First-principles data

Within the bands' velocities (r²SCAN, with PBEsol's spin-orbit correction), CrB-type HfAl (spin-orbit: if heavy) is found to have a r2SCAN plasma energy including any spin-orbit correction of 4.74 eV.
Within DFT-r2SCAN, barium perrhenate [Fddd, no. 70] is found to have a net magnetization of 0.00 μ_B/atom.
Within HSEsol, BN [P-6m2] is found to have a calculated bandgap of 5.68 eV. When it is measured, the optical gap is 6.04 eV (deep-UV cryogenic micro-photoluminescence of the exciton).
Within DFT-HSE06, Cs3SrSiS4Br [P21/c] is found to have a calculated min. direct gap of 4.01 eV and a calculated band gap including spin-orbit coupling of 3.98 eV.
Sc$_5$As$_4$Se [I4/m, no. 87] was studied in r²SCAN+rVV10, harmonic, where its lowest zone-centre optical mode frequency calculated with r2SCAN (negative if imaginary) equals 115 1/cm, its ω$_{max}$(Γ) (r2SCAN, no LO-TO splitting) equals 253 1/cm, its r2SCAN frequency of the softest cell-doubling mode (imaginary shown as negative) equals 77 1/cm, its largest imaginary phonon frequency (r2SCAN, given as negative, 0 if none) equals 0 1/cm, its r²SCAN maximum phonon frequency ω$_{max}$ equals 282 1/cm and its r²SCAN mean phonon frequency equals 187 1/cm.
Within DFT-HSE06, SrTa2N4 [P21] is found to have a calculated bandgap of 3.76 eV.
Within DFT-HSE06, CdGa$_6$As$_4$Se$_4$ [F$\bar{4}$3m, no. 216] is found to have a calculated min. direct gap of 0.79 eV.
CuAu-ordered copper aluminum disulfide was studied in DFT-r2SCAN, where its ΔH$_f$ equals -0.96 eV atom⁻¹.
AlTeBr [Pnnm, no. 58] was studied in r²SCAN+rVV10, where its shear modulus equals 11 GPa and its Young's modulus of elasticity equals 28 GPa.
1T-molybdenum ditelluride was studied in r²SCAN+rVV10, harmonic, where its lowest zone-centre optical mode frequency calculated with r2SCAN (negative if imaginary) equals 115 1/cm, its ω$_{max}$(Γ) (r2SCAN, no LO-TO splitting) equals 255 1/cm, its r2SCAN frequency of the softest cell-doubling mode (imaginary shown as negative) equals -183 1/cm, its frequency of the most unstable phonon mode in r2SCAN with van der Waals corrections (negative, or 0 if none is unstable) equals -183 1/cm and its r²SCAN maximum phonon frequency ω$_{max}$ equals 256 1/cm. In experiments on MoTe2 (P63/mmc), the highest zone-centre phonon is 290 cm⁻¹ (micro-Raman).
orthorhombic perovskite silver niobate [Pbcm, no. 57] was studied in TASK, where its calculated offset of the lowest direct gap above the band gap from the TASK meta-GGA equals 0.03 eV.
Within DFT-r2SCAN, Dy$_5$Ga$_2$Sn$_9$(105) [Immm, no. 71] is found to have a vacuum work function of 4.12 eV.
Cu$_4$Hg$_2$Zn [R$\bar{3}$, no. 148] was studied in DFT-r2SCAN, where its shear modulus equals 27 GPa and its Young's modulus of elasticity equals 75 GPa.
ClO$_3$F [R3m, no. 160] was studied in r²SCAN+rVV10, where its cell volume per atom equals 15.7 Å³/atom.
Li2TlBi [Fm-3m] was studied in DFT-r2SCAN, where its ΔH$_f$ equals -0.42 eV atom⁻¹.
Within r²SCAN+rVV10, Tl$_2$GeS$_4$ [C2/m, no. 12] is found to have a cell volume per atom of 26.4 Å³/atom.
Within r²SCAN, from the Fermi surface, Tm$_{26}$S$_{33}$ [Cm, no. 8] is found to have an average plasma frequency of 2.44 eV.
RuGaAl [I4mm] was studied in DFT-r2SCAN, where its ΔH$_f$ equals -0.58 eV atom⁻¹.
TaWC$_2$ [R3m, no. 160] was studied in a learned potential, on a structure that the potential relaxed and DFT didn't, where its MLIP-relaxed volume (no DFT relaxation) equals 10.73 Å³/atom, its MLFF formation energy E$_{form}$ of the MLFF-optimised structure without DFT re-optimisation equals -0.310 eV atom⁻¹ and its machine-learned force field energy above the hull of competing phases (MLFF-optimised geometry, not optimised by DFT) equals 153 meV/atom.
Within DFT-r2SCAN, Te5Se [C2/c] is found to have a shear modulus of 5.7 GPa and a Young's modulus of elasticity of 14.5 GPa.
TiMoSi$_4$ [Cccm, no. 66] was studied in DFT-r2SCAN, where its net magnetization equals 0.00 μ_B/atom.
Within DFT-r2SCAN, Ag$_5$Mn$_4$Ga$_5$CrTe$_{15}$ [Cm, no. 8] (remark: the magnetic order is undecided) is found to have a maximum local moment m$_{max}$ of 4.35 Bohr magnetons and a magnetic energy difference ΔE = E$_{other}$ − E$_{FM}$ (lowest-energy other order) of -35 meV per magnetic atom.
Within DFT-r2SCAN, BiGaO$_3$ [Pm, no. 6] is found to have a D$_{calc}$ of 8.33 g/cm³ and a crystal binding energy relative to isolated atoms of 4.40 eV atom⁻¹.
Cd$_2$ZnBe$_7$Te$_{10}$ [Pmm2, no. 25] was studied in r²SCAN+rVV10, where its bulk modulus K equals 56 GPa.